Hg3Be5S7Se (P3m1), +2.4% biaxial strain in the (10-10) plane | HSE06 | c-axis lattice parameter 25.82 Å | D_calc 5.170 g/cm3 | mean nearest-neighbour (NN) spacing 2.227 Å | smallest first-neighbour distance of mercury 2.494 Å | longest Hg–X distance (X = first-shell neighbor) 2.551 Å | out-of-plane strain normal to (10-10) -1.850 %
TiCo2Al5 (P2/m) | PBEsol | elastic Debye temperature θ_D 505.6 K
Zr2GeC MAX phase (P63/mmc), +2.25% biaxial strain in the (0001) plane | LDA | mean density of states in a window of roughly ±0.2 eV centred on E_F 0.373 states/eV per atom | E_strained − E_unstrained 13.56 meV/atom | mean in-plane stress σ_∥ (positive = tensile) 6.048 GPa
Pt3Cu4 (R3m, No. 160), (0001) in-plane biaxial strain of -2% | r2SCAN | volume 13.1 A^3/atom
UIrSi (Pnma, No. 62), (001) in-plane biaxial strain of +0.5% | EV93 | theoretical energy gap 0.00 eV
Ta4Mo3 (I4/mmm, No. 139) | PBEsol | lowest zone-centre optic mode frequency (negative when imaginary) 53.84 cm-1 | optical reflectance for 589 nm light 56.65 % | refractive index n (λ = 589 nm) 3.477 | k (589 nm) 3.470 | refractive index n (λ = 193 nm) 1.002 | k (193 nm) 3.160
Cd4OTe3 (P3m1, No. 156) | HSE06 | electron effective mass 0.09 m₀
merenskyite (PdTe2), (10-10) in-plane biaxial strain of -3% | PBEsol | volume 23.3 A^3/atom; vs measured: unstrained PdTe2 (P-3m1): volume = 23.90 Å³/atom (113 K, diffraction)
RbTe (Pbam, No. 55), ε = +2.4% along [100], all other strain components zero | PBEsol | hole effective mass m_h* harmonically averaged over directions 0.569 m₀ | E_strained − E_unstrained 1.321 meV/atom | axial stress under uniaxial loading (tensile positive) 0.468 GPa
BaLaFeHfO6 (I-4, No. 82) | vdW-DF2 (remark: not the ground state) | magnetization M 0.50 μB/atom
ZnTe (P63mc, No. 186), (0001) in-plane biaxial strain of +2% | AM05 | volume 29.1 A^3/atom; vs measured: unstrained ZnTe (F-43m): volume = 28.08 Å³/atom (diffraction)
ZrAuGa (P63/mmc) | r2SCAN | mean density of states in a window of roughly ±0.2 eV centred on E_F 0.713 states/eV per atom